DFT results

Task: estimate the BLYP result for tetragonal ordered Hf0.75Zr0.25O2 (P-4m2, No. 115) ((100)-plane biaxial strain: -1.6%).
Answer: average electron effective mass 0.92 m₀

Task: estimate the DFT-PBEsol result for trigonal InGaPSb (P3m1, No. 156) (P = 6 GPa).
Answer: lowest zone-center optical phonon frequency (negative if imaginary) 29.07 1/cm

Q: What does DFT (LDA) give for tetragonal Ga4P2AsSb (P-42m, No. 111)?
A: The calculated lowest direct bandgap is 0.248 eV.

Task: estimate the DFT-PBE result for cubic zirconium oxide (P = 5 GPa).
Answer: volume 10.9 Å³/atom
In the lab, ZrO2 (Fm-3m) at ambient pressure shows a volume of 10.99 Å³/atom (diffraction).

Task: estimate the DFT-PBE result for tetragonal manganese distannide (MnSn2) (I4/mcm, No. 140) (under uniaxial strain of +1% in the [100] direction, other dimensions fixed).
Answer: density of electronic states g(E) within roughly 0.2 eV on either side of the Fermi level 0.557 states/eV per atom, spin polarisation in the vicinity of the Fermi level -22.36 %, largest single-site spin moment (m_max) 2.393 Bohr magnetons, energy relative to the unstrained structure 0.724 meV/atom and stress along the uniaxial loading direction (positive for tension) 1.460 GPa
Experiment gives unstrained MnSn2 (tetragonal, I4/mcm) an ordered moment of 2.33 μB (for Mn, 4.2 K).

Q: What does DFT-PBE give for hexagonal close-packed nickel?
A: The K0 is 194 GPa.
In the lab, Ni (Fm-3m) shows a bulk modulus of 177 GPa (polycrystal, 293 K, soft).

Task: estimate the DFT-PBEsol result for NaBiO3 (C2/m).
Answer: G_VRH 23.87 GPa, Young's modulus (Voigt–Reuss–Hill average) 62.45 GPa, total energy with respect to the R-3c structure -26.94 meV/atom, ν_VRH 0.308 and longitudinal sound velocity vl (polycrystalline) 3.755 km s⁻¹

Q: What does DFT-PBE give for monoclinic GeHf3O8 (C2/m, No. 12)?
A: The calculated energy gap is 2.29 eV.